[r2SCAN] GaAl2P2As (I-4m2, #119), +4.5% (001) biaxial strain: volume per atom = 22.1 Å3/atom
[r2SCAN] Mn6Bi3SeS2 (C2/m, #12): volume per atom = 21.3 Å3/atom
[BEEF-vdW] SrCaMg4Si2Sn2 (Amm2, #38): volume per atom = 25.2 Å3/atom
[r2SCAN] YCu2Si2 (I4/mmm, #139): volume per atom = 15.6 Å3/atom
[PET-MAD-S 1.6 (machine-learned potential)] V2Cu3Ir3 (P-6m2): volume per atom = 13.1 Å3/atom
[r2SCAN] Zn5SeTe4 (I-4m2, #119): volume per atom = 27.3 Å3/atom
[PBEsol] ZrCdGa2 (P4/mmm, #123): volume per atom = 17.8 Å3/atom
[r2SCAN] YMn2Ga2C (P4/mmm), -1% uniaxial strain along [100]: volume per atom = 14.9 Å3/atom
[r2SCAN+rVV10] Zr2NbC3 (I4/mmm, #139): volume per atom = 12.3 Å3/atom
[LAK] ullmannite-type IrBiTe: volume per atom = 24.8 Å3/atom
[PET-OMat-S (machine-learned potential)] CdZn2S2Se (I-4m2, #119), P = 3 GPa: volume per atom = 22.2 Å3/atom
[PET-OMat-S (machine-learned potential)] KRb2BP2 (I4/mmm, #139): volume per atom = 36.8 Å3/atom
[r2SCAN] GeSi7 (Cmm2, #35): volume per atom = 21.5 Å3/atom
[HSE12] Ag3Ga (Pm-3m, #221): volume per atom = 17.3 Å3/atom
[PBEsol] MgLa2FeS6 (R-3, #148): volume per atom = 19.6 Å3/atom
[LAK] GaNbO4 (F-43m), -0.75% uniaxial strain along [110]: volume per atom = 25.8 Å3/atom; vs lab value: unstrained GaNbO4 (C2): volume 12.59 Å³/atom (diffraction)
[r2SCAN+D4+SOC] K2Li2ThS4 (C2/m, #12): volume per atom = 24.0 Å3/atom
[r2SCAN] BaPtNi (Imma): volume per atom = 19.6 Å3/atom
[PBEsol] NaSr2InI2Br4 (P1, #1), P = 2 GPa: volume per atom = 32.0 Å3/atom
[r2SCAN] Ti3Mo2Pt (P4/mmm, #123), P = 6 GPa: volume per atom = 15.2 Å3/atom
[HSE06] Si4GeSn3 (Pmm2), -0.8% biaxial strain in the (010) plane: volume per atom = 25.1 Å3/atom
[PET-OMat-S (machine-learned potential)] HgCd2SSe2 (Cm, #8): volume per atom = 28.9 Å3/atom
[HSE06+D3] Y2SeSCl2 (Pmm2, #25): volume per atom = 28.2 Å3/atom
[LDA] zincblende AlAs (F-43m, #216): volume per atom = 22.5 Å3/atom; vs lab value: volume 22.67 Å³/atom (diffraction)
[r2SCAN] SiS2 (P4_2/mnm, #136): volume per atom = 17.8 Å3/atom; vs lab value: SiS2 (I-42d): volume 21.34 Å³/atom (diffraction)
[rVV10] In2S2BrI (Pmm2): volume per atom = 29.1 Å3/atom
[PBE0] KRbH2F4 (I422), at 8 GPa: volume per atom = 12.4 Å3/atom
[HSE06] NbVO5 (P4/nmm, #129), P = 6 GPa: volume per atom = 12.7 Å3/atom
[r2SCAN] La4Hg3Ga (R-3m): volume per atom = 29.0 Å3/atom
[optPBE-vdW] Ca2SnTe3 (C2/m): volume per atom = 33.4 Å3/atom
[PBEsol] CeCoGe3 (I4mm, #107), +0.5% uniaxial deformation along [100]: volume per atom = 17.5 Å3/atom; vs lab value: unstrained CeCoGe3 (I4mm): volume 18.34 Å³/atom (diffraction)
[PET-MAD-S 1.6+D3(BJ) (machine-learned potential)] Hf3N4 (Pnma, #62): volume per atom = 11.9 Å3/atom; vs lab value: Hf3N4 (I-43d): volume 10.75 Å³/atom (diffraction)